First-principles data

formula; space group; system; functional; remark; result; expt.
KScHf2O6; P4/mmm; -; r²SCAN; doubtful; me* 1.27 mₑ; -
monoclinic Ba2LaNbO6; C2/m; (010)-plane biaxial strain: +1.5%; r²SCAN; -; cell volume per atom 16.4 A^3/atom; unstrained Ba2LaNbO6 (C2/m): volume = 15.61 Å³/atom (300 K, diffraction)
rhombohedral Mg5S4Se; R3m; -; PBE; -; "ρ 2.290 g/cm3; mean nearest-neighbour distance 2.476 Å; lattice parameter a 4.069 Å; lattice parameter c 49.89 Å; mean Mg-site bond distance (CN = 4) 2.493 Å"; -
PbBrI; -; 2D sheet; HSEsol; doubtful; CBM depth below vacuum 3.74 eV; -
orthorhombic Mo3ReS8; Imm2; under uniaxial strain of -2.4% in the [100] direction; PBE+D3(BJ); -; "N(E) within ~0.4 eV of EF 0.220 states/eV per atom; ΔE vs. the undeformed cell 6.119 meV per atom; uniaxial tensile stress (negative in compression) -4.961 GPa"; -
CdSnO2; P4mm; -; PBE+D3(BJ); -; cell volume per atom 17.0 A^3/atom; -
tetragonal Co2NiSi6; I4/mmm; under uniaxial strain of +1% in the [100] direction; r²SCAN; -; cell volume per atom 12.7 A^3/atom; -
cubic TaCu; Pm-3m; CsCl-type starting geometry; r²SCAN; -; E − E(CuPt-type) -113.4 meV per atom; -
tetragonal BaTi3O6; P4/mmm; -; LDA; doubtful: it includes the strain energy of another functional's geometry; heat of formation -3.02 eV per atom; -
tetragonal Ba2ZrSnO6; P4/mmm; -; PBE; -; me* 0.31 mₑ; -
monoclinic elemental silicon (Si); C2/m; under uniaxial strain of +3.6% in the [100] direction, other dimensions fixed; optB88-vdW; doubtful; me* 0.27 mₑ; unstrained Si (phase not stated): electron mass = 0.19 m_e (smallest effective mass)
rhombohedral Nb5C2N3; R-3m; (0001)-plane biaxial strain: +1.2%; SevenNet-l3i5 (machine-learned potential); -; "ΔE vs. the undeformed cell 3.530 meV per atom; mean in-plane stress (negative in compression) 4.170 GPa"; -
tetragonal BaCaRu2O6; I-42m; -; LDA; -; calculated energy band gap 0.00 eV; -
cubic aluminium arsenide; -; -; PBEsol; -; cell volume per atom 22.9 A^3/atom; volume = 22.67 Å³/atom (diffraction)
In2Te3; -; sheet, on the lattice of Sb2Te3; SCAN; -; calculated energy band gap 0.99 eV; -
VAlO3; R32; +3% uniaxial strain along [11-20]; MACE-MPA-0 (machine-learned potential); -; cell volume per atom 9.7 A^3/atom; -